First-principles data

[DSH] Mg2BiSbO6 (space group R-3): calculated Eg^dir = 4.986 eV
[hybrid DFT (HSE06)] ZrTi₂CuN (space group No. 123) (remark: without LO-TO splitting): highest optical phonon frequency at Γ = 684 1/cm
[hybrid DFT (HSE06)] VW3 (space group I4/mmm): calculated energy band gap = 0.0 eV
[hybrid DFT (HSE06)] AgCuGa₂O₄ (space group No. 187), -1.2% biaxial strain in the (0001) plane: mean atomic volume = 11 Å³ per atom
[DFT (LDA)] MgAgP (space group No. 129): Voigt–Reuss–Hill shear modulus = 37.00 GPa, Hill-averaged Young's modulus = 98.19 GPa, elastic modulus C11 = 146.3 GPa, elastic modulus C12 = 48.80 GPa, elastic modulus C13 = 79.31 GPa, elastic modulus C33 = 150.7 GPa
[DFT (PBEsol)] InAl3Sb2As2 (space group Cm), -1.6% biaxial strain in the (010) plane (remark: without LO-TO splitting): highest optical phonon frequency at Γ = 361 1/cm
[DFT (r2SCAN)] SrCuAgGeS₃Se (space group No. 1), at 8 GPa: mean atomic volume = 19 Å³ per atom
[MACE-MPA-0 (machine-learned potential)] Mg4Sb2O (space group I4/mmm): ΔEf = -1.0 eV/atom
[SCAN+rVV10] CaRhGeSi₂ (space group No. 107), on the lattice of SrRhGeSi2: electronic density of states near the Fermi level (within about 0.2 eV) = 0.352 states/eV per atom
[PET-OMAD-S (machine-learned potential)] Hf₂TaNbGe₂ (space group No. 71), +1.5% shear strain between [001] and [010] (remark: without LO-TO splitting): highest optical phonon frequency at Γ = 261 1/cm
[DFT (PBEsol)] Al4Ga2SbAs5 (space group R3) (remark: doubtful): average ε∞ = 11.37, long-wavelength refractive index n∞ averaged over polarisation directions = 3.373
[hybrid DFT (HSE06)] Rb₂LaBiTe₄ (space group No. 10): calculated energy band gap = 2.1 eV
[HISS] SrAg₄P₂ (space group No. 166): mean atomic volume = 20 Å³ per atom
[AM05] TiRuAl (space group Cmcm): electronic density of states near the Fermi level (within about 0.2 eV) = 0.645 states/eV per atom
[B3PW91] B₅N₃PAs (space group No. 44), +3% biaxial strain in the (100) plane: calculated energy band gap = 1.6 eV
[DFT (PBEsol)] Ca₃Ti₂O₇ (space group No. 139): calculated energy band gap = 1.8 eV; vs observed: Ca3Ti2O7 (Cmc21): band gap = 3.94 eV (single crystal, 300 K, optical absorption)